First-principles data

Q: What does DFT (PBE) give for a (11-20)-oriented surface of trigonal InGa2AsSb2 (P3m1) (film 4.4 angstroms in thickness)?
A: The average nearest-neighbor distance ⟨d_NN⟩ is 2.585 angstrom, the slab thickness between the outermost nuclei is 3.171 angstrom and the shortest interatomic distance d_min is 2.446 angstrom.

Q: What does DFT (PBEsol) give for the (11-20) surface of TaWN2 (P3m1) (9.1 Å film)?
A: The E_surf is 1.35 J/m2.

Q: What does PBE+rVV10L give for a neutral molybdenum vacancy in hexagonal NbMoSe2Te2 (P-6m2) (24-site supercell)?
A: The D(E) averaged from about 0.4 eV below to about 0.4 eV above E_F is 0.667 states/eV per atom.

Q: What does DFT (PBE) give for a (11-20)-oriented surface of rhombohedral ordered In0.8Al0.2P (R3m) (film 4.1 angstroms in thickness)?
A: The E_surf is 0.49 J/m2.

Task: estimate the PET-OMAD-S+D3(BJ) (machine-learned potential) result for a 2D slab of rhombohedral ZnBi2Se4 (R-3m) (1-layer slab).
Answer: formation energy per atom -0.31 eV atom⁻¹

Task: estimate the DFT (PBEsol) result for the (110) surface of CuInTe2 (I-42d) (6.7 Å film).
Answer: valence band maximum below the vacuum level 4.90 eV

Q: What does WC give for a neutral silicon vacancy (site 4 of 5) in monoclinic SnSi5Ge6 (Cm) (36-site supercell)?
A: The calculated max. energy gap near E_F is 0.204 eV and the calculated occupied-unoccupied gap is 0.000 eV.

Task: estimate the r2SCAN+rVV10 result for triclinic MgMn4O6 (P-1).
Answer: largest local spin magnetic moment μ_spin 3.794 μ_B

Task: estimate the RPBE result for a (110)-oriented surface of half-Heusler HfNiSi (film 10.1 angstroms in thickness).
Answer: calculated VBM–CBM gap 0.00 eV

Q: What does optB88-vdW give for CaMgCl4 (C2/m)?
A: The calculated max. energy gap near E_F is 5.012 eV and the calculated occupied-unoccupied gap is 5.012 eV.

Task: estimate the DFT (PBE) result for a (010)-oriented surface of monoclinic TaNbO5 (P2_1/m) (film 7.7 angstroms in thickness) (remark: doubtful: it includes the strain energy of another functional's geometry).
Answer: E_surf 0.57 J/m2

Q: What does PET-OMat-S (machine-learned potential) give for a neutral phosphorus vacancy (site 3 of 3) in orthorhombic In6P5As (C222) (24-atom supercell, referenced to the pure elements)?
A: The defect formation energy is 2.13 eV.

Task: estimate the DFT (PBE) result for a (11-20)-oriented surface of rhombohedral PbSnSe2 (R-3m) (film 8.5 angstroms in thickness) (remark: doubtful: it includes the strain energy of another functional's geometry).
Answer: E_surf 0.20 J/m2

Q: What does r2SCAN meta-GGA give for zinc-blende ScN (F-43m)?
A: The cell length a is 4.872 angstrom, the calculated density is 3.387 g/cm³, the average nearest-neighbor distance ⟨d_NN⟩ is 2.110 angstrom and the shortest interatomic distance d_min is 2.110 angstrom.
In experiments on ScN (B1, Fm-3m), the density is 4.21 g/cm³.

Task: estimate the DFT (PBE) result for a (10-10)-oriented surface of hexagonal ZrN (P6_3/mmc) (film 8.3 angstroms in thickness).
Answer: average nearest-neighbor distance ⟨d_NN⟩ 2.246 angstrom, slab thickness between the outermost nuclei 6.757 angstrom and shortest interatomic distance d_min 2.182 angstrom

Task: estimate the MACE-MPA-0 (machine-learned potential) result for orthorhombic ordered Hf0.5Zr0.5Al3 (Cmcm).
Answer: formation energy per atom -0.43 eV atom⁻¹

Task: estimate the PBE+D3(BJ) result for hexagonal ordered AlSe0.5S0.5 (P6_3mc).
Answer: hole effective mass m_h* harmonically averaged over directions 0.508 m₀

Task: estimate the BLYP+D3(BJ) result for neutral silicon on the indium site in monoclinic In2GeSiO7 (Cm) (33-atom supercell, referenced to the pure elements) (remark: doubtful: it includes the strain energy of another functional's geometry).
Answer: defect formation energy -1.25 eV

Q: What does DFT (PBE) give for a (001)-oriented surface of beta-WB (film 6.2 angstroms in thickness)?
A: The average nearest-neighbor distance ⟨d_NN⟩ is 2.058 angstrom, the slab thickness between the outermost nuclei is 4.633 angstrom and the shortest interatomic distance d_min is 1.840 angstrom.

Task: estimate the MACE-MPA-0 (machine-learned potential) result for orthorhombic ZrIn2N3 (Immm).
Answer: formation energy per atom -0.28 eV atom⁻¹

Task: estimate the PET-MAD-S 1.6 (machine-learned potential) result for orthorhombic Ag12AlSiSb2 (Fmm2).
Answer: formation energy per atom 0.09 eV atom⁻¹

Task: estimate the DFT-LDA result for a 2D slab of α-GeSe (Pnma) (4 ML).
Answer: valence band maximum below the vacuum level 4.80 eV
When GeSe (orthorhombic (GeS-type, Pnma)) is measured, the ionisation energy is 5.47 eV (photoemission).

Task: estimate the PBEsol+D3(BJ) result for the (110) surface of chalcopyrite CdGeAs2 (I-42d) (6.3 Å film).
Answer: electron affinity χ 4.62 eV

Q: What does PBE+D3(BJ) give for HfZrN2I2 (R3m)?
A: The m_e* is 0.93 m₀.